Simulation summary

AlCu2, thin (001)-oriented layer, thickness ≈ 8 Å, indexed as {0001} in the underlying hexagonal cell, In substituted for the outermost Al; r2SCAN meta-GGA; calculated band gap Eg: 0.00 eV
BGa3In4P8 in P2, neutral O_i, 32-site supercell; r2SCAN meta-GGA; maximum host-atom displacement: 0.621 angstrom
D03 AlV3, (110) face, film thickness 4.2 Å; r2SCAN meta-GGA; surface energy γ: 2.30 J m⁻²
Co2CuRu in I-4m2; HSE06 hybrid DFT; mean density of states in a window of roughly ±0.2 eV centred on EF: 0.274 states/eV per atom; spin polarization near EF: -18.89 %; maximum atom-resolved spin moment: 2.248 Bohr magnetons
ScSb in P63/mmc, neutral Sb interstitial, 32-atom cell; DFT (PBEsol); mean density of states in a window of roughly ±0.4 eV centred on EF: 0.331 states/eV per atom
As6GaIn7Sb2 in Pm, Hg_In (site 6 of 7), 1-in-14 replacement; r2SCAN meta-GGA; substitutional energy: 1.34 eV
α-zinc orthovanadate; optB86b-vdW (remark: doubtful: it includes the strain energy of another functional's geometry); formation enthalpy: -2.10 eV atom⁻¹
Au8In in C2/m, (100) surface, 8.6 Å film; r2SCAN meta-GGA; calculated band gap Eg: 0.00 eV
Pd3NiSi4 in Pm; r2SCAN meta-GGA; density ρ: 7.217 g/cm3; mean nearest-neighbour (NN) spacing: 2.378 angstrom; cell parameter a: 5.480 angstrom; b lattice parameter: 3.417 angstrom; c lattice constant: 6.026 angstrom; ∠(a, c) of the conventional cell: 90.18 °
La5ZnPb3 in P63/mcm, neutral Zn vacancy, 36-atom cell; r2SCAN meta-GGA; average outward displacement of the defect's nearest neighbors: -0.007 angstrom; maximum host-atom displacement: 0.363 angstrom
In5PAs4 in Imm2, (010) surface, 10.7 Å film; HSE06 hybrid DFT; IP: 5.32 eV
Nb5Cr4Fe in P4/mmm; r²SCAN+rVV10; magnetic moment: 0.30 μ_B/atom
Ga3AlN2P2 in R3m, (11-20) surface, 3.5 Å film; DFT-LDA (remark: doubtful: it includes the strain energy of another functional's geometry); surface energy γ: 0.60 J m⁻²
CeIn8Pd2 in C2/m; DFT (PBEsol); mean density of states in a window of roughly ±0.4 eV centred on EF: 1.425 states/eV per atom
CaLa2O6Zr in R-3; r²SCAN+D3(BJ)-ATM+SOC; calculated smallest direct gap: 4.806 eV
Cr8W in I4/mmm, (110) face, film thickness 18.2 Å; r2SCAN meta-GGA; work function: 4.80 eV
Pd5AuAl6 in P2/m; PET-OMAD-S (machine-learned potential); bulk modulus B: 149 GPa
Ir2RhTe6 in C2/m, (100) face, film thickness 10.0 Å; HSE06 hybrid DFT; mean density of states in a window of roughly ±0.2 eV centred on EF: 0.401 states/eV per atom
CaClFeO2 in C2/m; DFT (PBEsol) (remark: not the ground state); V/N: 15.6 Å³ per atom [observed: volume = 16.21 Å³/atom (diffraction)]
PdRuSi2Y in I-4m2, neutral H_i, 25-site supercell; DFT (PBEsol); mean density of states in a window of roughly ±0.4 eV centred on EF: 0.425 states/eV per atom
CoMgO3 in R-3, (0001) face, film thickness 4.5 Å; r2SCAN meta-GGA; magnetic moment: 0.20 μ_B/atom
C2SiZr in Cm; optPBE-vdW; calculated band gap Eg: 0.00 eV
ScGe2 (scandium digermanide) in Cmcm, (100) face, film thickness 3.9 Å; optB86b-vdW; work function: 4.30 eV
FeSc6Se2 in P-62m, (10-10) face, film thickness 6.3 Å; DFT-LDA; mean density of states in a window of roughly ±0.2 eV centred on EF: 1.240 states/eV per atom
germanium-III, (100) face, H-passivated thin film, t = 11.9 Å; DFT (PBEsol); IP: 4.92 eV
Al2CaSi2 in P63/mmc, neutral V_Si, 30-site supercell; DFT-LDA; mean density of states in a window of roughly ±0.4 eV centred on EF: 0.256 states/eV per atom
Cu2O3Sr in Cmmm, H_O (6-fold site), 1-in-18 replacement; MACE-MPA-0 (machine-learned potential); substitutional energy: 2.38 eV
Hf4NiSn in P4/mcc, (101) face, film thickness 4.2 Å; r²SCAN+rVV10; surface energy γ: 1.91 J m⁻²
S2Sb6Te7 in C2/m, I_Te (site 2 of 4), 1-in-21 replacement; HSE06 hybrid DFT (remark: doubtful: the cells may differ in a second way, such as a distortion that only some of them made, so their differences needn't come from the stated change); substitutional energy: 0.18 eV
Sn7Y3 in Cmmm, (100) face, film thickness 6.5 Å; DFT-LDA; work function: 3.84 eV
SrLa5Au6 in Cmmm, (100) surface, 7.9 Å film; r²SCAN+SOC; mean density of states in a window of roughly ±0.2 eV centred on EF: 0.760 states/eV per atom
Al5Cu7Zr in C2, neutral V_Cu (site 1 of 3), 26 atoms per supercell, pure elements as reference; PET-OMAD-S (machine-learned potential); E_form: 1.36 eV